NiAlGe (P4/nmm) by DFT (r2SCAN) → cell volume per atom 14.3 Å3/atom
C7H6ClN3 (P21/c) by r2SCAN+rVV10 → cell volume per atom 10.2 Å3/atom
Li3Ca2US6 (C2/m) by DFT (r2SCAN) → cell volume per atom 20.8 Å3/atom
Y3Ga3Ge (Imm2) by DFT (r2SCAN) → cell volume per atom 22.4 Å3/atom
C16H18S2 (P-1) by r2SCAN+rVV10 → cell volume per atom 9.2 Å3/atom
K4NdEr3Se8 (R-3m) by r2SCAN+rVV10 → cell volume per atom 28.5 Å3/atom
Sc2Pt3Ge2 (Pbam) by DFT (r2SCAN) → cell volume per atom 16.8 Å3/atom
Eu2Si2O7 (Pnma) by DFT (r2SCAN) → cell volume per atom 13.4 Å3/atom
KPbCr2F9 (Pnma) by r2SCAN+U → cell volume per atom 14.2 Å3/atom; vs experimental value: volume 14.23 Å³/atom (293 K, diffraction)
LaOs2 (P63/mmc) by DFT (r2SCAN) → cell volume per atom 19.2 Å3/atom; vs experimental value: LaOs2 (Fd-3m): volume 19.29 Å³/atom (diffraction)
NaLiUI6 (P-31c) by r2SCAN+U → cell volume per atom 40.0 Å3/atom
BaRh2In (P63/mmc) by DFT (r2SCAN) → cell volume per atom 25.9 Å3/atom